Calculated properties

With DFT-HSE06, we obtain for Ba2NiF6 (No. 164) an electron band mass of 4.03 m_0.

Calculations on MgAu2Al (No. 225) with DFT-r2SCAN yield a K0 of 117 GPa.

Measurements on CClN (Pmmn) at ambient pressure find a highest zone-centre phonon of 2210 cm⁻¹ (polycrystal, 78 K, Raman). Calculations on CClN (No. 59) (under 3 GPa) with DFT (LDA) (remark: without LO-TO splitting) yield a highest optical phonon frequency at Γ of 2253 cm-1.

Calculations on Nb4Co3Ni3Cu2 (No. 6) ((001) in-plane biaxial strain of +1.6%) with DFT-HSE06 (remark: doubtful: this method may have relaxed the cell to another structure than the given one) yield a DOS within ~0.4 eV of EF of 0.785 states/eV per atom.